DFT results

| Crystal | Symmetry | Case | Theory | Remark | Result | observed |
|---|---|---|---|---|---|---|
| BAl2P2As | P3m1 | - | WC | - | calculated minimum direct energy gap 1.200 eV | - |
| Ti$_2$VCN$_2$ | I4/mmm | - | DFT (PBEsol) | - | lowest zone-centre optic mode frequency (negative when imaginary) 227.7 cm^-1; basal-plane ρ$_e$-ph at 300 K 18.62 μΩ-cm; e-ph resistivity at 300 K (I ∥ c) 65.36 μΩ-cm; λ$_e$-ph 0.631; 300 K electron mean free path 3.780 nm | - |
| ordered Sn$_{0.25}$Si$_{0.75}$ | P3m1 | ε$_{biax}$ = -0.8% in the (0001) plane | DFT (PBEsol) | - | Debye temperature from elastic constants 388.7 K | - |
| CaGaSiH | P3m1 | +3% biaxial strain in (0001), no Poisson relaxation | DFT (PBEsol) | without LO-TO splitting | highest phonon wavenumber at q = 0 (without LO–TO splitting) 1144 cm^-1 | - |
| Ti$_2$SnC MAX phase | - | - | DFT (PBE) | - | calculated energy band gap 0.0 eV | - |
| Rb$_4$IF$_3$ | Pm-3m | - | HSE06@PBE | - | calculated energy band gap 5.5 eV | - |
| KCl (potassium chloride) | - | - | DFT (PBEsol) | - | elastic stiffness constant C$_{44}$ 6.36 GPa; ν$_{VRH}$ 0.273; v$_L$ (polycrystal) 3.964 km s⁻¹; isotropic aggregate V$_S$ 2.217 km s⁻¹; Debye temperature from elastic constants 235.2 K | C44 = 6.2 GPa (rock-salt, single crystal, 293 K), Poisson's ratio = 0.277 (isotropic average of measured elastic constants), longitudinal speed of sound = 3.946 km/s (rock salt, 298 K, Hill average from single-crystal elastic constants, ultrasonic pulse), transverse speed of sound = 2.19 km/s (300 K, isotropic average from single-crystal constants), Debye temperature = 230 K (approximate) |
| TiNb$_2$CN$_2$ | P-6m2 | - | DFT (PBEsol) | - | intrinsic resistivity at 300 K 33 μΩ-cm | - |
| CuAu-ordered InGaP2 | P-4m2 | +1% biaxial strain in the (001) plane | DFT (PBE) | - | conduction-band effective mass 0.08 m0 | InGaP2 (alloy, F-43m): electron mass = 0.092 m_e (film, optically detected cyclotron resonance) |
| rock-salt LaS | Fm-3m | - | DFT (PBE) | - | formation enthalpy -2.2 eV atom⁻¹ | formation enthalpy = -456 kJ/mol (298 K) |
| beta-cristobalite SiO$_2$ | I-42d | - | DFT-LDA | - | calculated energy band gap 5.8 eV | SiO2 (amorphous, fused silica): band gap = 9.0 eV (298 K) |
| Nb | - | - | DFT (PBEsol) | - | density ρ 8.865 g/cc; mean nearest-neighbor separation 2.828 angstrom; lattice constant a 3.265 angstrom; average Nb-site bond length (8 nearest neighbors) 2.828 angstrom | density = 8.58 g/cm³ (bcc), a = 3.3 Å (293 K, X-ray diffraction) |
| HfVNbN$_3$ (hafnium vanadium niobium nitride) | I4mm | using the HfTiNbN$_3$ cell parameters | r2SCAN meta-GGA | - | ρλ along the c-axis 372.4 10⁻¹⁶ Ω m² | - |
| rutile MgF$_2$ | - | - | GLLB-SC | - | hole effective mass m$_h$* harmonically averaged over directions 2.520 m0 | - |
| wurtzite ZnS | - | ε$_{biax}$ = -2% in the (0001) plane | PBEsol+D3 | - | conduction-band effective mass 0.18 m0 | unstrained ZnS (P63mc): electron mass = 0.28 m_e (experimental value quoted from Madelung's 1992 compilation) |
| L12 ScAl$_3$ | - | - | optB88-vdW | - | DOS within ~0.4 eV of E$_F$ 0.343 states/eV per atom | - |
| rock-salt BaSe | Fm-3m | at 1.5 GPa | DFT (PBEsol) | without LO-TO splitting | highest phonon wavenumber at q = 0 (without LO–TO splitting) 115 cm^-1 | BaSe (Fm-3m) at ambient pressure: highest zone-centre phonon = 100 cm⁻¹ (infrared reflection TO mode) |
| Al2Cu | Immm | - | r2SCAN meta-GGA | - | mean atomic volume 14 Å3/atom | Al2Cu (I4/mcm): volume = 14.96 Å³/atom (diffraction) |
| calcite CaCO$_3$ | - | - | DFT (PBE) | - | calculated minimum direct energy gap 5.173 eV | - |
| GaAs (gallium arsenide) | - | +2.25% shear, axes [110] and [001] | GFN1-xTB (tight binding) | - | strain energy E$_s$ 1.342 meV atom⁻¹; τ$_{shear}$ 0.813 GPa | - |
| intermetallic IrCu | P-6m2 | - | DFT-LDA | - | basal-plane ρλ 5.857 10⁻¹⁶ Ω m²; ρλ along the c-axis 7.688 10⁻¹⁶ Ω m² | - |
| LiO$_3$Br | R3m | - | DFT (PBE) | - | elastic stiffness constant C$_{44}$ 0.37 GPa | - |
| SbBN$_2$ | P-4m2 | using the AlBN$_2$ cell parameters | DFT (PBEsol) | - | DOS within ~0.2 eV of E$_F$ 0.362 states/eV per atom; average band velocity magnitude at E$_F$ 4.074 10⁵ m/s | - |
| Nb$_2$CAs MAX phase | - | - | BLYP | - | DOS within ~0.2 eV of E$_F$ 0.381 states/eV per atom | - |